Within PW91, In₃La in #221 is found to have a volume per atom of 27.6 A^3/atom.

Within r²SCAN, HfZrO4 in Pc (-1% biaxial strain in the (001) plane) is found to have a volume per atom of 11.0 A^3/atom.

Measurements on MgNaAs (P4/nmm) find a volume of 23.18 Å³/atom (diffraction). MgNaAs in #129 was studied in PET-MAD-S 1.6 (machine-learned potential), where its volume per atom equals 22.7 A^3/atom.

Within vdW-DF, Ni₂RuGe in #225 is found to have a volume per atom of 13.1 A^3/atom.

Zr4TiC2N3 in I4/mmm was studied in r²SCAN, where its volume per atom equals 12.0 A^3/atom.

Fe₄DyGe₂ in #136 was studied in GGA-PBE, where its volume per atom equals 14.2 A^3/atom.

GaInN₂ in #187 was studied in PET-OMAD-S (machine-learned potential), where its volume per atom equals 13.1 A^3/atom.

Within MACE-MPA-0 (machine-learned potential), MgSnN2 in P-6m2 is found to have a volume per atom of 13.2 A^3/atom.